DFT results

* orthorhombic Cu₂CoTi in Pmmm: RPBE mean magnitude of the group velocity on the Fermi surface 3.240 10⁵ m/s, spin polarization around the Fermi energy -18.16 %, highest spin moment of any atom 0.694 μB
* orthorhombic Ta₂MgO₆ in Cmmm: DFT-LDA (remark: doubtful) orientationally averaged effective hole mass (harmonic average) 1.653 m_0
* trigonal ZrPCl in P3m1, under biaxial strain of -0.8% in the (0001) plane: PET-OMat-S+D3(BJ) (machine-learned potential) strain energy Es 1.042 meV/atom, average in-plane stress (σxx + σyy)/2 (tensile > 0) -0.977 GPa
* tetragonal AlIn₂N₃ in I-4m2: PBE0@PBE calculated minimum direct energy gap 1.967 eV
* SnC in P63mc, started as P63mc: HSE03 calculated band gap 1.5 eV
* cubic Ti₂CaBaO₆ in Fm-3m, under biaxial strain of +2% in the (110) plane: HSEsol calculated minimum direct energy gap 3.104 eV
* tetragonal TiFeLa₂O₆ in P4/mmm, P = 6 GPa: DFT (PBE) electronic DOS in a window of about ±0.2 eV centered on the Fermi energy 0.270 states/eV per atom, spin polarization around the Fermi energy -67.97 %, highest spin moment of any atom 2.927 μB
* hexagonal GaInS₂ in P-6m2, in the InGaSe₂ lattice: DFT-LDA conduction-band effective mass 0.14 m_0
* NiAs-type FeTe, uniaxially strained by +1% along [0001], zero transverse strain: PBE+rVV10L electronic DOS in a window of about ±0.2 eV centered on the Fermi energy 0.849 states/eV per atom, mean magnitude of the group velocity on the Fermi surface 3.372 10⁵ m/s, spin polarization around the Fermi energy -12.41 %, highest spin moment of any atom 1.592 μB [experimental value: unstrained FeTe (P4/nmm): ordered moment = 2.3 μB (for Fe, approximate)]
* tetragonal TiLaO₂S in P4/mmm: DFT (PBE) electronic DOS in a window of about ±0.2 eV centered on the Fermi energy 0.388 states/eV per atom
* Ag2MgGeS4 in C2: MACE-MPA-0+D3(BJ) (machine-learned potential) V/N 22 Å³/atom
* orthorhombic Al₄P₂AsSb in Pmm2, P = 3 GPa: GLLB-SC conduction-band effective mass 0.28 m_0
* orthorhombic NbRuO₄ in Cmmm: LAK (remark: doubtful: it includes the strain energy of another functional's geometry) enthalpy of formation -2.1 eV per atom
* tetragonal SnFePb₂O₆ in P4/mmm: MACE-MPA-0 (machine-learned potential) V/N 13 Å³/atom
* trigonal VTiZrN₃ in P3m1, under biaxial strain of -1% in the (11-20) plane: DFT (PBEsol) length of lattice vector a 3.021 angstrom, cell parameter along the c axis 7.303 angstrom, ρ 6.619 g/cm^3, ⟨dNN⟩ 2.095 angstrom, shortest Ti nearest-neighbour distance 2.079 angstrom, longest Ti–X distance (X = first-shell neighbor) 2.130 angstrom
* monoclinic NbTiN₂ in P2/m: PET-OMat-S (machine-learned potential) lowest ω_opt(Γ) (< 0 if imaginary) -85.00 cm⁻¹
* hexagonal MoZrP in P-62m, under biaxial strain of +1.6% in the (0001) plane: rSCAN (remark: doubtful: it includes the strain energy of another functional's geometry) strain energy Es 1.377 meV/atom
* Zr5Al2C3 in R-3m, -2.4% uniaxial strain along [0001]: DFT (PBEsol) V/N 16 Å³/atom
* tetragonal TiZrBa₂O₆ in P4/mmm, +1% strain applied along the [001] axis: r2SCAN meta-GGA strain energy Es 1.147 meV/atom, stress along the uniaxial loading direction (positive for tension) 2.609 GPa
* trigonal Hf₂SSe₃ in P3m1, under biaxial strain of +1% in the (0001) plane: PBE+D3(BJ) strain energy Es 2.043 meV/atom, average in-plane stress (σxx + σyy)/2 (tensile > 0) 1.431 GPa
* cubic Fe₄MnMgO₈ in F-43m: PBE+U enthalpy of formation -2.0 eV per atom
* monoclinic Zr₃Si₃N₈ in Pm: PET-MAD-S 1.6 (machine-learned potential) V/N 14 Å³/atom
* orthorhombic GaAlCo₂Ag₂O₆ in Pmm2, non-spin-polarized: rev-vdW-DF2 (remark: doubtful: it includes the strain energy of another functional's geometry) total energy with respect to the ferromagnetically initialised solution 279.3 meV per Co atom
* orthorhombic NiCoIrTi in Pmmm: DFT (PBE) calculated band gap 0.0 eV
* ZrWN2 in P-3m1: PET-OMat-S (machine-learned potential) second-order elastic constant C44 231.2 GPa, Poisson's ratio (Hill) 0.226, vL (polycrystal) 6.984 km s⁻¹, polycrystalline shear wave velocity 4.155 km s⁻¹, Debye temperature from elastic wave velocities 612.4 K
* SiGe in Pm: DFT-LDA V/N 21 Å³/atom
* rutile GeO₂: DFT (PBE) (remark: doubtful) total (electronic + ionic) dielectric constant 15 [experimental value: static permittivity = 14.5 (single crystal, in the basal plane, infrared reflectance)]
* tetragonal GaAuFe₂ in P4/mmm: DFT (PBEsol) enthalpy of formation 0.0 eV per atom
* ScGeSbTe₄, nanosheet: PBE+D2 (remark: doubtful) electron affinity (EA) 4.4 eV
* LuVN2F2 in P-4m2: PET-MAD-S 1.6 (machine-learned potential) (remark: without LO-TO splitting) highest Γ-point phonon frequency 609 cm⁻¹
* alpha-Ti in P6₃/mmc, under biaxial strain of +1% in the (0001) plane: PET-MAD-S 1.6 (machine-learned potential) V/N 18 Å³/atom [experimental value: unstrained Ti (P63/mmc): volume = 17.64 Å³/atom (diffraction)]
* monoclinic Al₂In₄N₄AsP in Cm, +1% strain applied along the [010] axis: DFT (PBEsol) strain energy Es 0.666 meV/atom, stress along the uniaxial loading direction (positive for tension) 1.301 GPa